First-principles data

| Formula | Space group | Case | Method | Remark | Result | experimental value |
|---|---|---|---|---|---|---|
| hexagonal-diamond germanium | P6$_{3}$/mmc | -0.5% [11$\bar{2}$0] uniaxial strain | Tersoff (force field) | without LO-TO splitting | top zone-centre optical mode 333 cm⁻¹ | unstrained Ge (4-layer polytype, P63/mmc): highest zone-centre phonon = 299 cm⁻¹ (powder, Raman) |
| WMoO6 | P4/nmm | - | HSE06@PBE | - | theoretical band gap 1.81 eV | - |